Task: estimate the HSE03 result for a neutral Te-on-Se antisite in WMoSe2Te2 (P-6m2) (24-atom cell).
Answer: computed max. energy gap near E$_{F}$ 0.637 eV and computed electronic gap between occupied and empty levels 0.637 eV

Task: estimate the HSE result for ZnTe (F-43m).
Answer: computed max. energy gap near E$_{F}$ 2.052 eV and computed electronic gap between occupied and empty levels 2.052 eV
Measurements on ZnTe (F-43m) find a band gap of 2.28 eV (zincblende, 300 K).

Task: estimate the GGA-PBEsol result for GeSe$_{2}$ (Fdd2, No. 43).
Answer: computed max. energy gap near E$_{F}$ 1.381 eV and computed electronic gap between occupied and empty levels 1.381 eV
In the lab, GeSe2 (amorphous) shows an optical gap of 2.18 eV (298 K, Tauc gap).

Task: estimate the PW91 result for a two-dimensional structure of MoSSe.
Answer: computed max. energy gap near E$_{F}$ 1.704 eV and computed electronic gap between occupied and empty levels 1.704 eV

Task: estimate the LDA (VWN) result for ZnMg$_{6}$O$_{7}$ (R$\bar{3}$m, No. 166).
Answer: computed max. energy gap near E$_{F}$ 3.523 eV and computed electronic gap between occupied and empty levels 3.523 eV

Task: estimate the rVV10 result for the I$_{Te}$ defect (site 2 of 4) in ordered Sn$_{0.2}$Ge$_{0.8}$S$_{0.2}$Te$_{0.8}$ (Cm, No. 8) (substituted fraction x = 1/12).
Answer: computed max. energy gap near E$_{F}$ 0.651 eV and computed electronic gap between occupied and empty levels 0.000 eV

Q: What does GGA-PBEsol give for the Sn$_{Al}$ defect (next to 1 As and 3 P) in Al$_{3}$Ga$_{3}$P$_{2}$As$_{4}$ (P3m1, No. 156) (substituted fraction x = 1/9) (remark: doubtful)?
A: The computed max. energy gap near E$_{F}$ is 0.597 eV.

Task: estimate the PBE+D3(BJ) result for fluorite CaF$_{2}$.
Answer: computed max. energy gap near E$_{F}$ 7.417 eV and computed electronic gap between occupied and empty levels 7.417 eV
Measurements on it find a band gap of 12.1 eV.

Task: estimate the LDA result for the O$_{i}^{0}$ defect in AlInZn$_{3}$O$_{6}$ (R3m, No. 160) (simulation box of 33 atoms).
Answer: computed max. energy gap near E$_{F}$ 1.056 eV and computed electronic gap between occupied and empty levels 1.056 eV

Task: estimate the GGA-PBEsol result for the Ga$_{Zn}$ defect in Nowotny–Juza ZnLiP (dopant: Ga, 25%).
Answer: computed max. energy gap near E$_{F}$ 0.894 eV and computed electronic gap between occupied and empty levels 0.000 eV
In the lab, undoped ZnLiP (F-43m) shows a band gap of 2.04 eV (direct).

Q: What does HSEsol give for the V$_{Sb}^{0}$ defect (next to 3 Se and 3 Te) in a sheet of BiSb$_{3}$Te$_{4}$Se$_{2}$ (simulation box of 20 atoms)?
A: The computed max. energy gap near E$_{F}$ is 0.865 eV and the computed electronic gap between occupied and empty levels is 0.000 eV.

Q: What does r²SCAN give for the Mg$_{Si}$ defect (site 2 of 4) in ordered Ge$_{0.2}$Si$_{0.8}$ (C2/m, No. 12) (substituted fraction x = 1/24)?
A: The computed max. energy gap near E$_{F}$ is 0.212 eV and the computed electronic gap between occupied and empty levels is 0.000 eV.
When Ge0.2Si0.8 (alloy, amorphous) is measured, the optical gap is 1.62 eV (film, hydrogenated (a-Si1-xGex:H), glow discharge).

Q: What does HSE give for a neutral Sn vacancy in rutile SnO2 (P42/mnm) (24-atom cell) (remark: doubtful)?
A: The computed max. energy gap near E$_{F}$ is 0.755 eV.
When undoped SnO2 (P42/mnm) is measured, the band gap is 3.47 eV (298 K).

Task: estimate the GGA-PBE result for Lu substituting for Y in RbYF4 (R-3m) (1 in 4).
Answer: computed max. energy gap near E$_{F}$ 7.196 eV and computed electronic gap between occupied and empty levels 7.196 eV

Q: What does mBJ give for a neutral Sb vacancy (site 2 of 5) in Al6Sb5As (Pm) (24-atom cell)?
A: The computed max. energy gap near E$_{F}$ is 0.204 eV and the computed electronic gap between occupied and empty levels is 0.000 eV.

Q: What does HSE give for the Hg$_{Ga}$ defect in GaF$_{3}$ (R$\bar{3}$c, No. 167) (substituted fraction x = 1/8)?
A: The computed max. energy gap near E$_{F}$ is 5.053 eV, the computed electronic gap between occupied and empty levels is 0.000 eV, the net magnetic moment of the simulation cell (spin only) is 1 μB and the largest on-site spin moment is 0.327 μB.
As measured, undoped GaF3 (R-3c) has a band gap of 9.8 eV.

Q: What does optB88-vdW give for Cd6Se5Te (R3)?
A: The computed max. energy gap near E$_{F}$ is 0.737 eV and the computed electronic gap between occupied and empty levels is 0.737 eV.

Q: What does r²SCAN give for the V$_{Co}^{0}$ defect in Al$_{2}$CoO$_{4}$ spinel (simulation box of 56 atoms)?
A: The computed max. energy gap near E$_{F}$ is 1.832 eV and the computed electronic gap between occupied and empty levels is 0.000 eV.
Measurements on Al2CoO4 (Fd-3m) find a band gap of 3.9 eV (powder, nanostructure, diffuse reflectance).

Q: What does HSEsol give for ordered ZnSe$_{0.5}$Te$_{0.25}$S$_{0.25}$ (I$\bar{4}$2m, No. 121)?
A: The computed max. energy gap near E$_{F}$ is 2.277 eV and the computed electronic gap between occupied and empty levels is 2.277 eV.

Q: What does r²SCAN give for an Ag-for-Be substitution in BeBr₂ (C2/c) (1/10 substitution)?
A: The computed max. energy gap near E$_{F}$ is 4.394 eV and the computed electronic gap between occupied and empty levels is 0.448 eV.

Task: estimate the GGA-PBE result for the V$_{Mg}^{0}$ defect (site 2 of 4) in ordered Mg$_{0.875}$Zn$_{0.125}$S (Cmmm, No. 65) (simulation box of 32 atoms) (remark: doubtful: the moment doesn't fit the electron count, so bands are partly filled on this k-mesh).
Answer: computed max. energy gap near E$_{F}$ 2.034 eV and computed electronic gap between occupied and empty levels 0.000 eV

Q: What does r²SCAN give for the Sb$_{Te}$ defect (site 1 of 3) in Hg$_{2}$Cd$_{5}$SeTe$_{6}$ (Imm2, No. 44) (substituted fraction x = 1/12)?
A: The computed max. energy gap near E$_{F}$ is 0.337 eV and the computed electronic gap between occupied and empty levels is 0.000 eV.

Q: What does TPSS give for Mg2Zn3S5 (Cm)?
A: The computed max. energy gap near E$_{F}$ is 2.482 eV and the computed electronic gap between occupied and empty levels is 2.482 eV.

Task: estimate the GFN1-xTB (tight binding) result for the Bi$_{Se}$ defect in 2H-WSe$_{2}$ ((0001)-oriented, in-plane biaxial strain of -0.5%, 1 of 16 sites doped).
Answer: computed max. energy gap near E$_{F}$ 0.438 eV and computed electronic gap between occupied and empty levels 0.000 eV
When undoped WSe2 (P63/mmc) is measured, the band gap is 1.2 eV (indirect).

Task: estimate the PBEsol+D3 result for ordered InSe$_{0.5}$S$_{0.5}$ (Pmn2$_{1}$, No. 31).
Answer: computed max. energy gap near E$_{F}$ 0.554 eV and computed electronic gap between occupied and empty levels 0.554 eV

Q: What does vdW-DF-cx give for As substituting for S in wurtzite CdS (P63mc) (1 in 18) (remark: doubtful: the moment doesn't fit the electron count, so bands are partly filled on this k-mesh)?
A: The computed max. energy gap near E$_{F}$ is 0.910 eV and the computed electronic gap between occupied and empty levels is 0.000 eV.
Measurements on undoped CdS (P63mc) find a band gap of 2.42 eV.

Q: What does r²SCAN give for the S$_{Te}^{0}$ defect (site 3 of 3) in ordered GaTe$_{0.75}$S$_{0.25}$ (P3m1, No. 156) (biaxial ε$_{∥}$ = -2% on (0001), 32 atoms/cell)?
A: The computed max. energy gap near E$_{F}$ is 0.748 eV and the computed electronic gap between occupied and empty levels is 0.748 eV.

Task: estimate the GGA-PBEsol result for the V$_{Ga}^{0}$ defect in wurtzite GaN (P6$_{3}$mc, No. 186) (simulation box of 36 atoms) (remark: doubtful: the moment doesn't fit the electron count, so bands are partly filled on this k-mesh).
Answer: computed max. energy gap near E$_{F}$ 1.580 eV and computed electronic gap between occupied and empty levels 0.000 eV
When undoped GaN (P63mc) is measured, the band gap is 3.39 eV (bulk).

Task: estimate the HSE06+D3(BJ) result for a neutral O vacancy (next to 1 Al and 3 Sc) in ScZnAlO4 (R3m) (under -3% of biaxial strain in the (0001) plane (on the ordered crystal's own axes), 28-atom cell).
Answer: computed max. energy gap near E$_{F}$ 2.880 eV and computed electronic gap between occupied and empty levels 1.723 eV

Task: estimate the r²SCAN result for the Mn$_{Cr}$ defect in CrF$_{3}$ (R$\bar{3}$c, No. 167) (substituted fraction x = 1/8).
Answer: computed max. energy gap near E$_{F}$ 1.627 eV and computed electronic gap between occupied and empty levels 0.000 eV

Task: estimate the rev-vdW-DF2 result for the P$_{S}$ defect (site 2 of 4) in ordered W$_{0.5}$Mo$_{0.5}$SSe (Pm, No. 6) (dopant: P, 12.5%).
Answer: computed max. energy gap near E$_{F}$ 0.354 eV and computed electronic gap between occupied and empty levels 0.000 eV
When W0.5Mo0.5SSe (alloy, P63/mmc) is measured, the optical gap is 1.74 eV (nanostructure, UV-Vis absorbance).

Task: estimate the revPBE result for the Pb$_{Ga}$ defect (site 3 of 3) in ordered In$_{0.4}$Ga$_{0.6}$P (Cm, No. 8) (dopant: Pb, 16.7%).
Answer: computed max. energy gap near E$_{F}$ 0.426 eV and computed electronic gap between occupied and empty levels 0.000 eV
Experiment gives In0.4Ga0.6P (alloy, F-43m) an optical gap of 1.85 eV (continuous film 3-3.5 nm thick on GaP(111), made by In ion implantation and annealing, optical absorption edge extrapolation).